Simulation summary

compound, space group, case, theory, result, experiment
HfTi3CN3, "P4mm, #99", -, SevenNet-0 (machine-learned potential), arithmetic mean of the Voigt and Reuss shear moduli 142.0 GPa; modulus of elasticity (Hill average) 364.7 GPa; single-crystal elastic constant C11 484.1 GPa; single-crystal elastic constant C12 269.8 GPa; single-crystal elastic constant C13 124.8 GPa; single-crystal elastic constant C33 529.2 GPa, -
2H-stannic sulfide, "P-3m1, #164", at 4.5 GPa, PBE+D3(BJ), arithmetic mean of the Voigt and Reuss shear moduli 33.88 GPa; modulus of elasticity (Hill average) 87.20 GPa; single-crystal elastic constant C11 155.6 GPa; single-crystal elastic constant C12 50.39 GPa; single-crystal elastic constant C13 42.66 GPa, -
HfSiC2, P3m1, -, GGA-PBEsol, arithmetic mean of the Voigt and Reuss shear moduli 61.35 GPa; modulus of elasticity (Hill average) 164.3 GPa; single-crystal elastic constant C11 284.6 GPa; single-crystal elastic constant C12 101.7 GPa; single-crystal elastic constant C13 131.4 GPa, -
ordered InP0.75As0.25, "P-4m2, #115", -, PET-OMAD-S (machine-learned potential), arithmetic mean of the Voigt and Reuss shear moduli 29.83 GPa; modulus of elasticity (Hill average) 77.18 GPa; single-crystal elastic constant C11 109.2 GPa; single-crystal elastic constant C12 28.96 GPa; single-crystal elastic constant C13 49.44 GPa; single-crystal elastic constant C33 86.81 GPa, -
rocksalt stannous telluride, -, -, GGA-PBEsol, arithmetic mean of the Voigt and Reuss shear moduli 30.82 GPa; modulus of elasticity (Hill average) 75.96 GPa; single-crystal elastic constant C11 137.5 GPa; single-crystal elastic constant C12 2.20 GPa; single-crystal elastic constant C44 17.06 GPa; Poisson's ratio (Voigt–Reuss–Hill average) 0.232, "shear modulus = 20.8 GPa (isotropic average of measured elastic constants), Young's modulus = 51.2 GPa (ultrasonic pulse echo), C11 = 112.5 GPa (298 K), C12 = 7.5 GPa (298 K), C44 = 11.33 GPa (rock salt, 300 K), Poisson's ratio = 0.267 (isotropic average of measured elastic constants)"
L12 SnPd3, "Pm-3m, #221", -, DFT-LDA, arithmetic mean of the Voigt and Reuss shear moduli 70.48 GPa; modulus of elasticity (Hill average) 188.8 GPa; single-crystal elastic constant C11 265.9 GPa; single-crystal elastic constant C12 160.5 GPa; single-crystal elastic constant C44 85.67 GPa; Poisson's ratio (Voigt–Reuss–Hill average) 0.339, -
marcasite FeS2, Pnnm, -, GGA-PBEsol, arithmetic mean of the Voigt and Reuss shear moduli 139.0 GPa; modulus of elasticity (Hill average) 329.1 GPa; Poisson's ratio (Voigt–Reuss–Hill average) 0.184; longitudinal wave velocity of the polycrystalline aggregate 8.386 km/s; isotropic aggregate V_S 5.219 km/s; θ_D from elastic constants 728.0 K, "FeS2 (Pa-3): Debye temperature = 645 K (from Debye-type fit to thermal expansion); FeS2 (pyrite, Pa-3): shear modulus = 125.8 GPa (isotropic mean value for mineral), Young's modulus = 299.9 GPa, Poisson's ratio = 0.16, longitudinal speed of sound = 8000 m/s (average for the mineral), transverse speed of sound = 5.18 km/s (isotropic polycrystalline average)"
PbSn3Se4, "Pm-3m, #221", -, PET-OMAD-S (machine-learned potential), arithmetic mean of the Voigt and Reuss shear moduli 21.84 GPa; modulus of elasticity (Hill average) 56.97 GPa; highest zone-center phonon frequency of the computed cell 101.3 cm^-1; enthalpy of mixing ΔH_mix from the Fm-3m end members PbSe and SnSe 3.383 meV per atom; Poisson's ratio (Voigt–Reuss–Hill average) 0.304; longitudinal wave velocity of the polycrystalline aggregate 3.380 km/s, -
IrRu, "P-3m1, #164", -, PET-OMAD-S (machine-learned potential), arithmetic mean of the Voigt and Reuss shear moduli 190.9 GPa; modulus of elasticity (Hill average) 484.1 GPa; single-crystal elastic constant C11 634.6 GPa; single-crystal elastic constant C12 183.2 GPa; single-crystal elastic constant C13 212.9 GPa; single-crystal elastic constant C33 642.0 GPa, -
rocksalt lithium bromide, "Fm-3m, #225", at 10 GPa, GGA-PBEsol, arithmetic mean of the Voigt and Reuss shear moduli 38.17 GPa; modulus of elasticity (Hill average) 96.61 GPa; single-crystal elastic constant C11 138.0 GPa; single-crystal elastic constant C12 33.95 GPa; single-crystal elastic constant C44 30.97 GPa, "LiBr (Fm-3m) at ambient pressure: C11 = 39.4 GPa (300 K); LiBr (NaCl structure, Fm-3m) at ambient pressure: Young's modulus = 37.67 GPa (polycrystal, 298 K, Voigt-Reuss-Hill average of single-crystal constants, from single-crystal elastic constants), C12 = 18.7 GPa (single crystal, 298 K, adiabatic, ultrasonic); LiBr (rock salt, Fm-3m) at ambient pressure: shear modulus = 15.06 GPa (295 K, Hill average of single-crystal elastic constants, ultrasonic pulse), C44 = 19.1 GPa (single crystal)"
Co6WTi, "P-6m2, #187", -, SevenNet-l3i5 (machine-learned potential), arithmetic mean of the Voigt and Reuss shear moduli 74.03 GPa; modulus of elasticity (Hill average) 200.7 GPa; single-crystal elastic constant C11 341.4 GPa; single-crystal elastic constant C12 200.9 GPa; single-crystal elastic constant C13 156.6 GPa; single-crystal elastic constant C33 369.5 GPa, -
half-Heusler RuNbSb, "F-43m, #216", -, GGA-PBEsol, arithmetic mean of the Voigt and Reuss shear moduli 71.01 GPa; modulus of elasticity (Hill average) 189.0 GPa; single-crystal elastic constant C11 282.3 GPa; single-crystal elastic constant C12 138.0 GPa; single-crystal elastic constant C44 70.25 GPa, -